First-principles data

Q: What does HSE06 give for YHf2N3 (I4/mmm) (remark: without LO-TO splitting)?
A: The ω_max(Γ) is 525 cm-1.

Task: estimate the PET-OMat-S (machine-learned potential) result for AgInSn₂ (P4/mmm, no. 123).
Answer: enthalpy of formation 0.0 eV/atom

Task: estimate the rVV10 result for H₅NBr₂ (Imm2, no. 44) (at 2 GPa).
Answer: calculated smallest direct gap 4.339 eV

When K2Se (Fm-3m) is measured, the volume is 37.69 Å³/atom (diffraction).
Task: estimate the PBEsol result for potassium selenide (Fdd2, no. 43).
Answer: mean atomic volume 35 A^3/atom

Q: What does r²SCAN give for Ba₂TiPbO₆ (Fm3̄m, no. 225)?
A: The CBM effective mass is 0.37 m₀.

Task: estimate the rVV10 result for Pb₇SnTe₈ (P4/mmm, no. 123).
Answer: CBM effective mass 0.12 m₀

Q: What does HSEsol give for Pt₃Cd (P6̄m2, no. 187)?
A: The calculated band-gap energy is 0.0 eV.

In the lab, BaMg2Sb2 (P-3m1) shows a volume of 31.92 Å³/atom (diffraction).
Task: estimate the r²SCAN result for BaMg2Sb2 (I4/mmm).
Answer: mean atomic volume 31 A^3/atom